Simulation summary

r2SCAN+D3(BJ)-ATM predicts that a neutral zirconium vacancy defect (VZr) (site 2 of 2) in MgZrTiO5 (Cm) (48-atom supercell) has a M_tot per cell of 4 μ_B and a largest local magnetic moment (spin contribution) of 0.673 μ_B.
r2SCAN meta-GGA gives a cadmium-for-magnesium substitution (CdMg) (13-fold site) in anticotunnite magnesium silicide (1 out of 32) a unit-cell edge length a of 7.006 Å, a unit cell dimension b of 4.197 Å, a lattice constant c of 7.993 Å, an average bond length at the dopant site (13 nearest neighbors) of 3.174 Å and a relative change in volume per atom of 0.206 %.
HSE06 hybrid DFT predicts that Zr6C3N (C2) has an average volume per atom of 15.3 Å3/atom.
DFT-LDA gives MoPAs (010) (Cmc21) (11.5-Å-thick slab) a work function Φ of 4.97 eV.
PBEsol+DMFT predicts that CoTaNbSe6 (Cm) has a theoretical energy gap of 0.00 eV.
WC predicts that NaMgSO4F (C2/c) has a theoretical max. energy gap near EF of 6.010 eV and a theoretical E_gap (HOMO-LUMO) of 6.010 eV.
DFT (PBEsol) gives Cs2SeF4Cl2 (101) (I4/m) (5.8-Å-thick slab) a surface energy γ of 0.09 J/m2.
SCAN+rVV10 gives Y2Se2Te (Immm) an effective mass of electrons of 0.40 m_e.
SevenNet-l3i5 (machine-learned potential) gives V3Cr4 (R3m) (remark: without LO-TO splitting) a maximum zone-center phonon frequency (no LO-TO splitting) of 317 cm⁻¹.
MACE-MPA-0 (machine-learned potential) predicts that BaIrNiAs2 (I-4m2) has a compression modulus of 64 GPa.
r2SCAN meta-GGA gives a germanium-for-indium substitution (GeIn) in CsCl-type RhIn (Pm-3m) (1 out of 16) a substitution energy of 0.68 eV.
DD-RSH-CAM predicts that tetradymite-type Bi2Te2Se (R-3m) has a theoretical max. energy gap near EF of 0.536 eV and a theoretical E_gap (HOMO-LUMO) of 0.536 eV. In the lab, it shows a band gap of 0.3 eV.
r2SCAN meta-GGA gives Mn2Ir2Ni5 (C2/m) an average volume per atom of 12.1 Å3/atom.
AM05 gives iron monoboride (Cmcm) a density of states N(E) averaged over approximately EF ± 0.4 eV of 0.777 states/eV per atom, a spin polarisation near the Fermi level of -48.28 % and a largest local magnetic moment (spin contribution) of 1.523 μ_B. As measured, FeB (Pnma) has an ordered moment of 1.1 μB (for Fe, 4 K, magnetisation).
mBEEF gives Ag4Al (C2/m) a density of states N(E) averaged over approximately EF ± 0.4 eV of 0.267 states/eV per atom.
PBEsol+DMFT gives Ti3ZnN (R-3m) a long-time d-shell moment in the paramagnet (maximum over sites) of 0.171 μ_B, a max. instantaneous d moment of 1.633 μ_B and a quasiparticle mass renormalization of 1.295.
HSE06 hybrid DFT predicts that a chlorine-for-sulfur substitution (ClS) (next to 1 Ag and 3 Ni) in Ni6AgS8 (R-3) (1 out of 16) (remark: doubtful: it includes the strain energy of another functional's geometry) has a substitution energy of -0.14 eV.
DFT (PBEsol) gives Mg4Ag5Bi (P4/mmm) a compression modulus of 73 GPa.
r2SCAN+D3(BJ) gives an arsenic-for-germanium substitution (AsGe) in Hf3GeCN (P-3m1) (1 out of 6) a substitution energy of -0.29 eV.
r2SCAN meta-GGA predicts that CsMo3S3 (0001) (P63/m) (8.8-Å-thick slab) (remark: doubtful: the gap is so narrow that the bands may be crossed or inverted) has a theoretical Eg^dir of 0.145 eV.
BEEF-vdW gives neutral interstitial palladium (Pd_i) in PdAu2Sn2 (C2/c) (30-atom cell, chemical potentials of the pure elements) (remark: doubtful: it includes the strain energy of another functional's geometry) a formation energy E_f of 0.99 eV.
r2SCAN meta-GGA gives a neutral Ba vacancy (12-fold site) in Ba3Ti2S7 (I4/mmm) (24-atom cell) a mean radial displacement of the defect's first coordination shell (positive outward) of -0.014 Å and a largest displacement of a host atom of 0.072 Å.
SG4 predicts that a neutral aluminum vacancy defect (VAl) (site 3 of 3) in Ga5Al3As4Sb4 (Cm) (32-atom supercell) has a theoretical E_gap (HOMO-LUMO) of 0.000 eV.
DFT (PBEsol) gives TiRu2Si (Fm-3m) an average volume per atom of 13.1 Å3/atom.
rev-vdW-DF2 gives a nanosheet of WMoSSe3 (P21/m) (2-layer) a theoretical Eg^dir of 1.480 eV.
r2SCAN+SOC gives an arsenic-for-germanium substitution (As_Ge) in V7Ge (Pm-3) (1 out of 4) a density of states N(E) averaged over approximately EF ± 0.4 eV of 0.949 states/eV per atom.
PET-OMAD-S (machine-learned potential) gives Pd4CuAl3 (P4/mmm) a G_VRH of 37.01 GPa, a Young's modulus (Voigt–Reuss–Hill average) of 103.0 GPa, an elastic stiffness constant C11 of 166.3 GPa, an elastic stiffness constant C12 of 154.8 GPa, an elastic stiffness constant C13 of 149.3 GPa and an elastic stiffness constant C33 of 190.2 GPa.
PBEsol+D3(BJ) predicts that Sn substituting for Ge in Cu2GeS3 (Cmc21) (1 in 6) (remark: doubtful: it includes the strain energy of another functional's geometry) has a substitution energy of 0.10 eV.
N12-SX gives an iron-for-gallium substitution (FeGa) in hexagonal YGaO3 (P63cm) (1 out of 6) a theoretical E_gap (HOMO-LUMO) of 2.685 eV, a M_tot per cell of 5 μ_B and a largest local magnetic moment (spin contribution) of 4.053 μ_B.
r2SCAN meta-GGA predicts that a silver-for-rhodium substitution (AgRh) (site 1 of 2) in Rh2CoAl4 (P4/mmm) (1 out of 8) has a unit-cell edge length a of 4.144 Å, a lattice constant c of 5.819 Å, an average bond length at the dopant site (8 nearest neighbors) of 2.585 Å and a relative change in volume per atom of 1.501 %.
SG4 predicts that a silver-for-palladium substitution (AgPd) (site 3 of 3) in Y3Pd2Cu (P-3m1) (1 out of 12) (remark: doubtful: it includes the strain energy of another functional's geometry) has a substitution energy of 1.07 eV.
PET-OMat-S (machine-learned potential) gives Ba3Sc2Bi4 (010) (C2/m) (4.9-Å-thick slab) a surface energy γ of 0.46 J/m2.